SnGeSiN4 (Pm, No. 6), -1% biaxial strain in the (001) plane by PET-OMAD-S (machine-learned potential) -> cell volume per atom 13 A^3/atom
WMoTe4 (P-6m2) by PBE+D3(BJ) -> softest optical mode frequency at q = 0 (negative if unstable) 29.72 cm⁻¹
ordered Ta0.25Nb0.75P (Pmm2, No. 25) by GGA-PBE -> cell volume per atom 16 A^3/atom
Pb2SnTiO6 (R3m, No. 160), +1.6% uniaxial strain along [0001], other dimensions held by DFT-LDA -> calculated minimum vertical band gap 2.475 eV
Al6PAs3Sb2 (Cm), at 4 GPa by GGA-PBE -> cell parameter a 17.63 Å, lattice parameter b 4.066 Å, lattice constant c 8.153 Å, crystallographic density D_x 3.860 g/cm3, average nearest-neighbor distance ⟨d_NN⟩ 2.444 Å, minimum first-shell distance around Sb 2.591 Å
wurtzite AlAs (P63mc, No. 186) by GFN1-xTB (tight binding) -> cell volume per atom 22 A^3/atom [expt.: AlAs (F-43m): volume 22.67 Å³/atom (diffraction)]
PdNi7Si8 (Cm, No. 8), -2% biaxial strain in the (001) plane by GGA-PBEsol -> distance from Ni to its farthest first-shell neighbor 2.754 Å, ε_zz (z normal to the (001) plane) 2.199 %
Zn4SSe3 (Pm) by GGA-PBEsol -> cell volume per atom 22 A^3/atom